DFT results

Measurements on Sr4Mn3Ge3O15 (P63/m) find a volume of 13.28 Å³/atom (293 K, diffraction). According to r2SCAN, Sr4Mn3Ge3O15 (#176) has a volume of 13.3 Å³ per atom.
At the r2SCAN level, a randomly mixed alloy of GaxB1−xP (x = 0.933) (#186) shows a volume of 19.6 Å³ per atom.
According to r2SCAN+rVV10, GaAlSe3 (#36) has a volume of 22.9 Å³ per atom.
At the r2SCAN level, a randomly mixed alloy of AgCuCdSiS4 (#31) shows a volume of 20.6 Å³ per atom.
According to r2SCAN, Ag3AlF6 (#12) has a volume of 12.9 Å³ per atom.
According to r2SCAN+rVV10, a randomly mixed alloy of Mo(Se1−xTex)2 (x = 0.3635) (#160) has a volume of 22.8 Å³ per atom.
According to r2SCAN, ZrFeSi (#62) has a volume of 15.4 Å³ per atom.
At the r2SCAN level, Zr2Ti2N3 (#12) shows a volume of 12.3 Å³ per atom.